Simulation summary

USb2O6 (C2/m); PET-MAD-S 1.6+D3(BJ) (machine-learned potential); volume 15 A^3/atom; vs experiment: volume = 14.96 Å³/atom (diffraction)
A15 niobium stannide (Pm-3n, #223), Mo at the Sn position (MoSn), 1 out of 8; r²SCAN; mean density of states in a window of roughly ±0.4 eV centred on E_F 0.970 states/eV per atom
ZnBr2 (P42/nmc), Bi substituting for Zn, 1 in 8; r2SCAN+D4; cell spin magnetic moment 1 Bohr magnetons; highest spin moment of any atom 0.430 Bohr magnetons
HfPdZn2 (F-43m, #216), neutral Zn-site vacancy (VZn) (next to 4 Hf and 4 Zn), vs. pure elements, 32 atoms/cell; AM05 (remark: doubtful: it includes the strain energy of another functional's geometry); defect formation enthalpy ΔH_f 1.2 eV
Sc2Rh4ZnGa (P4/mmm); r²SCAN; volume 15 A^3/atom
Ti2Co2Pd (P4/mbm, #127), (100) slab, slab thickness = 10.1 Å; HSE (remark: doubtful: it includes the strain energy of another functional's geometry); specific surface energy 2.2 J/m^2
Au2Sn3 (R-3c), (10-10) surface, 8.4 Å film; GGA-PBEsol; specific surface energy 0.5 J/m^2
W3Mo2S10, neutral S vacancy (site 4 of 5) in a sheet, 30-atom cell, from the pure elements; PET-OMat-S+D3(BJ) (machine-learned potential); defect formation enthalpy ΔH_f 3.4 eV
ScAg3Zn2 (P6_3/mmc, #194); SevenNet-0 (machine-learned potential); volume 18 A^3/atom
Ta4Co5 (I4/mmm, #139), (100) slab, slab thickness = 4.0 Å; MVS (remark: doubtful); vacuum work function 3.7 eV
Pt5Ag (Pm); GGA-PBEsol; mean density of states in a window of roughly ±0.4 eV centred on E_F 1.377 states/eV per atom
La2AuP2O (C2/m, #12), (110) slab, slab thickness = 4.0 Å; vdW-DF-C09 (remark: doubtful: it includes the strain energy of another functional's geometry); specific surface energy 1.2 J/m^2